Simulation summary

We ran r2SCAN+rVV10 on V2ZrC (Cmmm, #65) and found that its bulk modulus is 160 GPa. We ran DFT-r2SCAN on Au3Pd2Sr3 (Cmcm, #63) and found that its bulk modulus is 41 GPa. When the (001) surface of Ca3MoO6 (P21/c) (against: SiC) is calculated with band alignment (HSE06, as a correction to r2SCAN) (remark: from the mean of two faces 0.9 eV apart; about 0.8 eV less on a face of like energy), the barrier for electrons from cubic SiC by HSE06 is 1.64 eV. We ran DFT-r2SCAN on InZnCu6 (Pmm2, #25) and found that its elongation of the equilibrium shape is 1.06, its flatness of the equilibrium shape is 1.04, its share of the equilibrium shape on its main form of face is 27 %, its mean surface energy of the equilibrium shape is 1.29 J/m², its formation energy of a 5 nm particle is 0.106 eV per atom and its sphericity of the equilibrium shape is 0.94. We ran DFT-r2SCAN on baddeleyite-type TaON and found that its volume is 11 Å³/atom. Experimentally, TaON (P21/c) has a volume of 10.66 Å³/atom (diffraction). When NaBa2ReO6 (Fm-3m) is calculated with DFT-HSE06, the calculated least direct gap is 3.35 eV. We ran DFT-r2SCAN on the (100) surface of ordered Hf0.875Zr0.125O2 (P1, #1) and found that its surface energy is 1.4 J/m2. We ran DFT-r2SCAN on the (001) surface of ordered Zr0.5Ti1.5Sb (I4mm, #107) and found that its adsorption energy of H by r2SCAN is -0.467 eV. When the (10-10) surface of GaNb3C2 (P6_3/mmc, #194) is calculated with DFT-r2SCAN, the adsorption energy of F by r2SCAN is -1.822 eV. We ran DFT-r2SCAN on RbC8 (Fddd, #70) and found that its calculated band gap is 0.0 eV. Experimentally, RbC8 (Fddd) has a band gap of 0 eV (a metal, no gap). When the point defect Li_{i} in In7Te10 (R32, #155) is calculated with the study of a defect (r2SCAN+rVV10, against HSE06's band edges), the defect's formation energy in mid-gap, under the growth that favours it is 0.13 eV and the interstitial's formation energy in mid-gap, from its element is -1.65 eV. We ran DFT-r2SCAN on PmCd2Sn (P4/mmm) and found that its volume is 25 Å³/atom.